DFT results

HfRhPtAl intermetallic in I$\bar{4}$m2, No. 119, Sc replacing Hf, on 1 of 8 sublattice sites | r2SCAN | a: 4.134 Å | lattice parameter c: 7.351 Å | average distance from the impurity site to the 12 nearest atoms: 2.820 Å | ΔV/V (per-atom volumes): -0.244 %
Ti$_2$Co$_4$Al$_3$ intermetallic in P$\bar{3}$m1, No. 164, neutral missing Co atom (8-fold site), pure-element reservoirs, 36-atom supercell | PBEsol | formation energy: 0.9 eV
VHf$_2$NbC$_4$ (vanadium hafnium niobium carbide) in C2/m, No. 12 | GAM | density of electronic states g(E) within roughly 0.2 eV on either side of the Fermi level: 0.404 states/eV per atom
BaZn intermetallic in Pm$\bar{3}$m, No. 221, (110) surface, 5.6 Å slab | r2SCAN | γ$_{surf}$: 0.5 J/m²
Nb$_2$WAlC$_2$ (niobium tungsten aluminum carbide) in P6$_3$mc, No. 186 | r²SCAN+rVV10 | density of electronic states g(E) within roughly 0.4 eV on either side of the Fermi level: 0.380 states/eV per atom
Ga2PAs in P1, under +2% of biaxial strain in the (010) plane ({110} on the underlying cubic axes) | PBEsol+D3 | calculated width of the largest electronic gap close to E$_F$: 0.727 eV | calculated gap between the highest occupied and lowest unoccupied levels: 0.727 eV; vs measured: unstrained Ga2PAs (alloy, F-43m): band gap 2.0 eV (300 K)
CdHg$_3$Zn$_3$Te$_7$ (cadmium mercury zinc telluride) in R3m, No. 160, neutral missing Hg atom (site 3 of 3), pure-element reservoirs, 42-atom supercell | SevenNet-0+D3(BJ) (machine-learned potential) | formation energy: 0.7 eV
InAl3As2Sb2 in P3m1 | PBEsol | elastic stiffness coefficient c$_{44}$: 22.59 GPa | VRH Poisson's ratio: 0.295 | empirically predicted hardness H$_V$: 4.035 GPa | longitudinal sound velocity v$_l$ (polycrystalline): 4.514 km/s | polycrystalline transverse sound velocity: 2.436 km/s | Debye temperature derived from elastic moduli: 269.3 K
Mg2NiAl3 in P63/mmc | PBEsol | ΔE$_f$: -0.2 eV atom⁻¹
GdScCu$_8$Ga$_2$ intermetallic in P$\bar{4}$m2, No. 115 | BEEF-vdW | largest single-site spin moment (m$_{max}$): 6.765 Bohr magnetons
Te2As2S in P-1 | rVV10 | minimum optical phonon frequency ω$_{min}$ at the Γ point (imaginary modes negative): 42.53 1/cm
Mg$_3$Y$_3$Ir$_2$Al intermetallic in P31m, No. 157, Ag replacing Ir, on 1 of 6 sublattice sites | r2SCAN | density of electronic states g(E) within roughly 0.4 eV on either side of the Fermi level: 0.599 states/eV per atom
NiCsC$_3$N$_3$S$_3$ in P2$_1$/c, No. 14, neutral missing C atom (site 3 of 3), 44-atom host supercell | HISS | calculated width of the largest electronic gap close to E$_F$: 2.829 eV | calculated gap between the highest occupied and lowest unoccupied levels: 2.829 eV | net spin magnetic moment per cell: 8 Bohr magnetons | largest single-site spin moment (m$_{max}$): 1.734 Bohr magnetons
SnSi$_6$Ge$_7$ in Cm, No. 8, C replacing Ge (site 7 of 7), on 1 of 21 sublattice sites | LDA (remark: doubtful: it includes the strain energy of another functional's geometry) | substitutional energy: 1.4 eV
Ba3Ga2Si4 in C2/m, (001) surface, 8.8 Å film | HSE06 (remark: doubtful) | work function φ: 3.5 eV
AlAg$_2$BS$_4$ in C2, No. 5 | r2SCAN | calculated energy gap: 2.6 eV
AgCd2AlTe4 in I-42m, Bi substituting for Te, 1 in 16 | r2SCAN | net spin magnetic moment per cell: 1 Bohr magnetons | largest single-site spin moment (m$_{max}$): 0.241 Bohr magnetons
AlIn$_6$PAs$_6$ in Imm2, No. 44, Si replacing As (site 3 of 3), on 1 of 12 sublattice sites | HSE06 | calculated gap between the highest occupied and lowest unoccupied levels: 0.000 eV
ordered Sn$_{0.1875}$Ge$_{0.8125}$ in Cm, No. 8, neutral missing Sn atom (site 3 of 3), 48-atom host supercell | LDA (remark: doubtful: a label or description may not fit the structure that was computed) | density of electronic states g(E) within roughly 0.4 eV on either side of the Fermi level: 0.165 states/eV per atom
ZrTi$_2$Sn$_2$Se$_{10}$ (zirconium titanium tin selenide) in C2/m, No. 12, sheet, 2L | rVV10 | energy of cleavage: 0.4 J/m²
TiPd2 in I4/mmm, Pb substituting for Pd, 1 in 18 | r2SCAN | a: 3.282 Å | lattice parameter c: 8.658 Å | average distance from the impurity site to the 14 nearest atoms: 2.956 Å | ΔV/V (per-atom volumes): 2.093 %
MgCoAs (magnesium cobalt arsenide) in Pnma, No. 62, In replacing Mg, on 1 of 8 sublattice sites | r2SCAN | density of electronic states g(E) within roughly 0.4 eV on either side of the Fermi level: 0.469 states/eV per atom | spin polarisation of the electronic states near the Fermi level: 4.16 % | net spin magnetic moment per cell: 4.928 Bohr magnetons | largest single-site spin moment (m$_{max}$): 0.742 Bohr magnetons
(110) ordered GeS$_{0.5}$Te$_{0.5}$ surface in P2$_1$/m, No. 11, 9.9 Å slab | PBEsol | γ$_{surf}$: 0.4 J/m²
Nb$_3$Au$_2$ intermetallic in I4/mmm, No. 139, Pb replacing Au, on 1 of 10 sublattice sites | r2SCAN | density of electronic states g(E) within roughly 0.4 eV on either side of the Fermi level: 0.568 states/eV per atom